GeWO4 (C2/m) | r2SCAN meta-GGA | energy of formation -1.9 eV per atom
Si2TeS3 (C2) | r²SCAN+rVV10 | energy of formation -0.5 eV per atom
SrFeO4 (I4_1/a) | r²SCAN+U | energy of formation -1.6 eV per atom
ZnSnP2 (P-4m2) | r²SCAN+rVV10 | energy of formation -0.3 eV per atom [measured: ZnSnP2 (I-42d): formation enthalpy = -86.6 kJ/mol]
Ca2InGa2Si3O12F (P2_1/m) | r2SCAN meta-GGA | energy of formation -2.8 eV per atom
TiAlGe (Cmmm) | r2SCAN meta-GGA | energy of formation -0.3 eV per atom
Pb4HfMo3O15 (P21) | r²SCAN+U | energy of formation -2.0 eV per atom
ZnSn2O5 (Cmcm) | HSE06 hybrid DFT | energy of formation -1.6 eV per atom
WMoSe4 (P-6m2) | rev-vdW-DF2 | energy of formation -0.6 eV per atom
Ca2Al3 (Fdd2) | r2SCAN meta-GGA | energy of formation -0.3 eV per atom
Ba3SrSc2Ta2O12 (P21/m) | r2SCAN meta-GGA | energy of formation -3.5 eV per atom
BaW2ReN6 (Amm2) | r2SCAN meta-GGA | energy of formation -0.4 eV per atom
Na2PO3 (C2/m) | r²SCAN+rVV10 | energy of formation -2.3 eV per atom
Pa3C (Immm) | rev-vdW-DF2 | energy of formation -0.2 eV per atom
RhPTe (Pbca) | r2SCAN meta-GGA | energy of formation -0.6 eV per atom
cubic CuSe2 | r2SCAN meta-GGA | energy of formation -0.1 eV per atom [measured: CuSe2 (Pnnm): formation enthalpy = -0.1358 eV/atom (powder, 298.15 K, EMF)]